K2TeBrCl5 [No. 107], -2.4% strain applied along the [100] axis
functional: PET-OMat-S (machine-learned potential)
atomic volume: 32.6 Å3/atom

IrCo4Ni2 [R3m], -2% biaxial strain in the (0001) plane
functional: r2SCAN
atomic volume: 11.1 Å3/atom

C14H24Sn2 [No. 12]
functional: rVV10
atomic volume: 10.7 Å3/atom

MgZn5Se2Te4 [No. 156], +0.75% strain applied along the [1-100] axis
functional: HSE06
atomic volume: 27.8 Å3/atom

CuGa2AsSe2 [I-4m2]
functional: PBEsol
atomic volume: 22.0 Å3/atom

ordered Zr0.25Ti0.75Se3 [No. 8], -1% strain applied along the [100] axis
functional: r²SCAN+D3(BJ)
atomic volume: 22.0 Å3/atom

Zr6FeNi [No. 139]
functional: PBEsol
atomic volume: 18.8 Å3/atom

Sc5Ir6Al [No. 71]
functional: PBEsol
atomic volume: 15.7 Å3/atom

Zn4SeTe2S [Cm], -0.8% uniaxial strain along [001]
functional: PBEsol
atomic volume: 24.2 Å3/atom

pyrochlore bismuth stannate
functional: revTPSS
atomic volume: 13.7 Å3/atom

PbClI [No. 12]
functional: vdW-DF2
atomic volume: 40.9 Å3/atom

FePdSb [No. 129]
functional: PBEsol
atomic volume: 16.3 Å3/atom

bromine [No. 64], under 4 GPa pressure
functional: SevenNet-0+D3(BJ) (machine-learned potential)
remark: doubtful: it relaxed to a cell whose proportions differ from the given one's by over 8%
atomic volume: 26.3 Å3/atom
measured: Br (Cmce) at ambient pressure: volume = 31.89 Å³/atom (5 K, diffraction)

In5N2P2Sb [No. 160]
functional: PBEsol
atomic volume: 22.6 Å3/atom

tetragonal LaVO4 [I41/amd], +1% uniaxial strain along [100]
functional: SOGGA
atomic volume: 14.9 Å3/atom
measured: unstrained LaVO4 (P21/c): volume = 13.91 Å³/atom (diffraction)

HfFePtSi2 [No. 119]
functional: PET-OMat-S (machine-learned potential)
atomic volume: 14.7 Å3/atom